DFT results

We ran r²SCAN on orthorhombic Al3Zn2Sr3 (#63) and found that its EFG tensor eigenvalue Vzz for Zn is -4.31 ×10²¹ V/m², its asymmetry parameter η of the Zn EFG tensor is 0.51, its Zn NQCC (absolute value) is 12.7 MHz and its highest-frequency Zn NQR line is 3.64 MHz.
When monoclinic Au3Pd4Hf2 (#12) is calculated with r²SCAN, the C_abs/V of a small sphere in water (400–700 nm) is 11 μm²/μm³ and the C_abs/V of a small sphere in water (700–1350 nm) is 6.0 μm²/μm³.
We ran r²SCAN on Ir2WAl (P4/mmm) and found that its iridium 5d density of states at the Fermi energy per eV per iridium atom is 0.16, its tungsten 5d density of states at the Fermi energy per eV per tungsten atom is 0.37 and its aluminum 3p density of states at the Fermi energy per eV per aluminum atom is 0.054.
When tetragonal Ga2Au2Y (#139) is calculated with r²SCAN (remark: metallic, and in good metals electrons carry most of the heat), the B/G ratio is 4.98, the longitudinal wave velocity is 3.60 km s⁻¹, the transverse wave speed cT is 1.43 km s⁻¹, the average sound velocity is 1.62 km s⁻¹, the ΘD is 179 K and the κph,min is 0.49 W/(m K).
We ran r²SCAN on hexagonal BeNaAs (#194) and found that its ⟨q_Bader⟩(Na) is 0.84 e, its ⟨q_Bader⟩(Be) is 1.54 e and its ⟨q_Bader⟩(As) is -2.37 e.
When monoclinic Fe2CoSe4 (#8) is calculated with r²SCAN, the log-log slope of magnetic moment versus volume is 0.79 and the bulk modulus is 66.2 GPa.
When BiSr3N (Pm-3m) is measured, the band gap is 0.89 eV (powder, diffuse reflectance). We ran HSE on hexagonal BiSr3N (#194) and found that its computed band gap Eg is 0.90 eV.
When monoclinic CaBaBr4 (#13) is calculated with r2SCAN+rVV10, the formation energy per atom is -2.40 eV/atom.
When Ni2In-type EuH2 is calculated with r²SCAN, the μ_0M_s is 2.16 T and the degree of spin polarisation at the Fermi energy is 100 %.
When Mg6Ga5Al (Immm) is calculated with r²SCAN, the formation energy per atom is -0.10 eV/atom.
When triclinic BaFeB2O6 (#2) is calculated with HSE, the computed direct band gap is 1.44 eV.
We ran r²SCAN on MgPt2In (Pmm2) and found that its formation energy per atom is -0.71 eV/atom.
We ran r2SCAN+rVV10 on monoclinic Sc4NIBr4 (#12) and found that its average Bader volume of Sc is 11.6 Å³, its average Bader volume of N is 16.5 Å³, its average Bader volume of I is 38.3 Å³ and its average Bader volume of Br is 31.9 Å³.
We ran r2SCAN+U+rVV10 on orthorhombic CH7ClCuN2O6 (#62) and found that its Cl NQCC (absolute value) is 0.866 MHz and its highest-frequency Cl NQR line is 0.495 MHz.
We ran r²SCAN on Rb2Mg(SO4)2·6H2O (P21/c) and found that its ⟨q_Bader⟩(Rb) is 0.91 e, its ⟨q_Bader⟩(Mg) is 1.78 e, its ⟨q_Bader⟩(H) is 0.64 e, its ⟨q_Bader⟩(S) is 4.06 e and its ⟨q_Bader⟩(O) is -1.39 e.
We ran r²SCAN on LaCuGaAl (R3m) and found that its lanthanum 5d density of states at the Fermi energy per eV per lanthanum atom is 0.83, its lanthanum 4f density of states at the Fermi energy per eV per lanthanum atom is 0.11, its copper 3d density of states at the Fermi energy per eV per copper atom is 0.12, its gallium 4s density of states at the Fermi energy per eV per gallium atom is 0.047, its gallium 4p density of states at the Fermi energy per eV per gallium atom is 0.43 and its aluminum 3p density of states at the Fermi energy per eV per aluminum atom is 0.44.